First-principles data

compound  symmetry  case  method  mean atomic volume [Å³/atom]  experiment
CoFePd2  Pmm2, #25  -  DFT-PBE  13.6  -
SrRuO3  Imma  +1.5% biaxial strain in the (001) plane  PET-OMat-S (machine-learned potential)  12.7  unstrained SrRuO3 (Pnma): volume 12.08 Å³/atom (diffraction)